Calculated properties

PBE+U predicts that Gd2Ho2B2C3 [Pbam, no. 55] has a lattice constant a of 6.757 Å, a lattice constant b of 12.50 Å and a lattice constant c of 3.647 Å.
In the lab, Ni3Nb (Pmmn) shows a = 4.25, b = 5.11, c = 4.54 Å (diffraction, on the paper's own axes). r²SCAN predicts that delta-Ni3Nb has a lattice constant a of 4.217 Å, a lattice constant b of 5.063 Å, a lattice constant c of 4.511 Å, a density of 9.277 g/cm³, a mean distance to the nearest neighbour of 2.503 Å and a shortest distance from Ni to its first shell of neighbours of 2.492 Å.
PBE predicts that ordered Zr0.5Ti0.5C [P4/mmm, no. 123] has a lattice constant a of 3.219 Å, a lattice constant c of 4.532 Å, a density of 5.768 g/cm³ and a mean distance to the nearest neighbour of 2.266 Å.
rev-vdW-DF2 predicts that SiAs2CSe5 [P3m1, no. 156] has a lattice constant a of 3.702 Å, a lattice constant c of 15.22 Å, a density of 5.374 g/cm³ and a mean distance to the nearest neighbour of 2.538 Å.
r²SCAN gives GeSi3O8 [P3] a lattice constant a of 5.054 Å, a lattice constant c of 8.720 Å, a density of 2.453 g/cm³ and a mean distance to the nearest neighbour of 1.618 Å.
Measurements on Co2CaO4 (Pnma) find a = 8.789, b = 2.901, c = 10.282 Å (powder X-ray diffraction, on the paper's own axes). PBE+U gives CaFe2O4-type Co2CaO4 a lattice constant a of 8.851 Å, a lattice constant b of 2.927 Å and a lattice constant c of 10.34 Å.
PBEsol gives MnFeCo2 [P2/m] (-1.2% biaxial strain in the (010) plane) a lattice constant a of 2.400 Å, a lattice constant b of 3.983 Å, a lattice constant c of 4.559 Å, a density of 8.824 g/cm³, a mean distance to the nearest neighbour of 2.399 Å and a shortest distance from Fe to its first shell of neighbours of 2.400 Å.
r²SCAN predicts that Sn3Si5C4Ge4 [P3m1] has a lattice constant a of 3.656 Å, a lattice constant c of 24.52 Å, a density of 4.886 g/cm³, a mean distance to the nearest neighbour of 2.166 Å, a shortest distance from C to its first shell of neighbours of 1.886 Å and a longest distance from C to its first shell of neighbours of 2.232 Å.
PBEsol gives Ti2NiMgO6 [R3, no. 146] a lattice constant a of 5.019 Å, a lattice constant c of 13.75 Å, a density of 4.563 g/cm³, a mean distance to the nearest neighbour of 1.900 Å, a shortest distance from Ti to its first shell of neighbours of 1.866 Å and a longest distance from Ti to its first shell of neighbours of 2.098 Å.
r2SCAN+D3(BJ) predicts that ordered MoS0.5SeTe0.5 [P2_1/m, no. 11] has a lattice constant a of 5.738 Å, a lattice constant b of 3.326 Å, a lattice constant c of 13.56 Å, a density of 6.550 g/cm³, a mean distance to the nearest neighbour of 2.492 Å and a β of the conventional cell of 93.17 °.
PBE gives Cu2MgSiO4 [P-3m1, no. 164] a lattice constant a of 2.956 Å, a lattice constant c of 11.66 Å, a density of 4.580 g/cm³, a mean distance to the nearest neighbour of 1.862 Å, a shortest distance from Mg to its first shell of neighbours of 2.038 Å and a longest distance from Mg to its first shell of neighbours of 2.038 Å.
r²SCAN gives Al2BiLaO6 [R32, no. 155] ((0001) biaxial strain, ε = +2%) a lattice constant a of 5.473 Å, a lattice constant c of 12.93 Å, a density of 7.397 g/cm³, a mean distance to the nearest neighbour of 2.035 Å, a shortest distance from Bi to its first shell of neighbours of 2.427 Å and a longest distance from Bi to its first shell of neighbours of 2.427 Å.